Simulation summary

Within r2SCAN, Al4GaSiY2 (Amm2) (+1.5% (001) biaxial strain) is found to have an average volume per atom of 19.3 Å3/atom.

Within PET-OMat-S+D3(BJ) (machine-learned potential), C4H2N4S4 (C2/c) is found to have an average volume per atom of 14.4 Å3/atom. Experimentally, C4H2N4S4 (C2/c) has a volume of 15.05 Å³/atom (291 K, diffraction).

Within HSE06, WO3 (P-421m) (+1% biaxial strain in the (110) plane) is found to have an average volume per atom of 14.1 Å3/atom. When unstrained WO3 (P21/c) is measured, the volume is 13.22 Å³/atom (diffraction).

Within revPBE0, rock-salt lanthanum nitride is found to have an average volume per atom of 18.6 Å3/atom. In the lab, it shows a volume of 18.30 Å³/atom (diffraction).